First-principles data

Compound & Symmetry & System & Method & Remark & Result & measured \\
\hline
scheelite-type LiLuF₄ & - & - & r2SCANh & - & isotropic shear modulus 36.3 GPa; isotropic Young's modulus 96.5 GPa; isotropic Poisson's ratio 0.330; elastic constant C11 140 GPa; elastic constant C12 60.3 GPa; elastic constant C13 68.9 GPa & - \\
bismuth tungsten oxide (Bi₂WO₆) & Pca2₁ & - & optB88-vdW & - & lattice constant a 5.495 Å; lattice constant b 16.618 Å; lattice constant c 5.492 Å & a = 5.441, b = 16.44, c = 5.47 Å (298 K, powder XRD, on the paper's own axes) \\
lithium indium sulfide (LiInS₂) & Pna2₁ & r²SCAN-relaxed geometry & evGW0 & - & computed band gap 4.1 eV & band gap 3.57 eV (orthorhombic, direct) \\
zero-dimensional perovskite Cs4PbBr6 & R-3c & - & r2SCAN+D3 & the highest of several in any direction & LO phonon at Γ 129 cm⁻¹ & - \\
SbF₃ & Ama2 & at the r2SCAN+rVV10 geometry & AFQMC & - & cohesive energy 3.75 eV per atom & cohesive energy 352 kcal/mol (298 K) \\
V₂GeC MAX phase & - & - & SCAN & without LO-TO splitting & top optical phonon 675 cm⁻¹ & - \\
brucite Mg(OH)₂ & P-3m1 & - & DFT (PBEsol) & - & volume 8 Å³ per atom & volume 8.15 Å³/atom (diffraction) \\
GdAl2 & Fd-3m & - & DFT-LDA & - & lattice constant a 7.754 Å & a = 7.903 Å (MgCu2 type (C15), X-ray diffraction) \\